Calculated properties

ScTaC2 (R-3m, rhombohedral)
functional: r2SCAN+rVV10
bulk modulus: 248 GPa

KAuS (Cmcm)
functional: r2SCAN+rVV10
bulk modulus: 22 GPa

monoclinic Cu2SnS3
functional: r2SCAN+rVV10
bulk modulus: 78 GPa

2H-AgGaO2 (P63/mmc, hexagonal)
functional: r2SCAN+rVV10
bulk modulus: 166 GPa
experiment: AgGaO2 (3-layer polytype, R-3m): bulk modulus = 169 GPa (powder, synchrotron XRD to 9.7 GPa)

La3TaReO10 (Cm, monoclinic)
functional: DFT-r2SCAN
bulk modulus: 108 GPa

Ti2MoIr (Fm-3m, cubic)
functional: r2SCAN+rVV10
bulk modulus: 226 GPa

Li4Mn3OF11 (P1, triclinic)
functional: r2SCAN+U
bulk modulus: 55 GPa

BaSiF6 (F-43m, cubic)
functional: DFT-r2SCAN
bulk modulus: 34 GPa